First-principles data

| formula | symmetry | system | theory | remark | result | observed |
|---|---|---|---|---|---|---|
| CdGeN2 | P3m1 | (11-20) surface, 8.2 Å film | DFT (PBEsol) | - | surface formation energy 0.70 J m⁻² | - |
| SnPb3Se2Te2 | I4/mmm | - | DFT (LDA) | - | K<sub>0</sub> 54 GPa | - |
| β-V<sub>2</sub>O<sub>5</sub> | #11 | - | DFT (r2SCAN) | - | calculated band gap E<sub>g</sub> 1.80 eV | V2O5 (layered bulk V2O5, Pmmn): optical gap = 2.35 eV (optical measurement from earlier literature) |
| TaW<sub>2</sub>Mo<sub>2</sub>C<sub>5</sub> | #156 | vanadium substitutional on tungsten (site 1 of 2), site fraction 1/8 | DFT (PBEsol) | - | substitution energy 0.34 eV | - |
| Mg4AsBr3Cl2 | No. 189 | - | PET-OMAD-S+D3(BJ) (machine-learned potential) | - | K<sub>0</sub> 35 GPa | - |
| Pb2TeSe | P4/mmm | - | MACE-MPA-0 (machine-learned potential) | doubtful: the cell and its end members may not have kept one structure | ΔH<sub>mix</sub> relative to PbSe (Fm-3m) and PbTe (Fm-3m) 35.94 meV per atom | - |
| Pb<sub>2</sub>Ge<sub>5</sub>Si<sub>5</sub> | #156 | neutral hydrogen in an interstitial position, relative to the pure elements, supercell of 36 atoms | DFT (PBE) | doubtful: it includes the strain energy of another functional's geometry | formation energy 0.85 eV | - |
| In<sub>2</sub>GaN<sub>3</sub> | #156 | mercury substitutional on gallium (site 1 of 2), site fraction 1/6 | DFT (LDA) | - | substitution energy 3.78 eV | - |
| SiS<sub>2</sub> | #205 | - | DFT (PBEsol) | - | average volume per atom 15.4 Å^3/atom | SiS2 (I-42d): volume = 21.34 Å³/atom (diffraction) |
| Ga<sub>2</sub>AlB<sub>2</sub>P<sub>5</sub> | #8 | silicon substitutional on phosphorus (next to 4 Ga), site fraction 1/15 | DFT (PBE) | - | calculated widest band gap in the vicinity of the Fermi level 0.211 eV; calculated energy of the lowest unoccupied state relative to the highest occupied state 0.000 eV | - |
| W2C | Pbcn | (010) surface, 9.1 Å film | DFT (PBEsol) | - | electronic density of states near the Fermi level (within about 0.2 eV) 0.553 states/eV per atom | - |
| HfSeTe | #156 | - | DFT (LDA) | - | electronic density of states near the Fermi level (within about 0.2 eV) 0.245 states/eV per atom | - |